BN in P-6m2 / HSE06 hybrid DFT / calculated least direct gap 5.95 eV; vs experimental value: BN (hexagonal layered, P63/mmc): smallest direct gap 6.36 eV (film, 300 K, photocurrent excitation spectroscopy)
Cl4Cs2SZr in P4mm / HSE06 hybrid DFT / calculated least direct gap 3.47 eV
As2Au3K3 in R-3m / HSE06 hybrid DFT / calculated least direct gap 1.39 eV
InS in Pnma / r2SCAN meta-GGA / calculated least direct gap 1.92 eV; vs experimental value: InS (orthorhombic, Pnnm): smallest direct gap 2.58 eV (single crystal, 10 K, optical absorption)
calcite-type BCrO3 / r2SCAN+U+rVV10 / calculated least direct gap 3.06 eV
BaLi2O7Ta2 in I4/mmm / HSE06 hybrid DFT / calculated least direct gap 4.06 eV
CsSnI3 in Cmmm / HSE06 hybrid DFT / calculated least direct gap 1.68 eV
Cs2Se4Te in Cmcm / r2SCAN+rVV10 / calculated least direct gap 1.18 eV
PbHg2F6 in I4/mmm / HSE06 hybrid DFT / calculated least direct gap 3.65 eV
S4W in Pmmm / HSE06 hybrid DFT / calculated least direct gap 1.23 eV
ordered Ga0.5Al0.5Te in R3m / HSE06 hybrid DFT / calculated least direct gap 1.94 eV
YBr3(ClO2)2 in P-1 / r2SCAN+rVV10 / calculated least direct gap 1.60 eV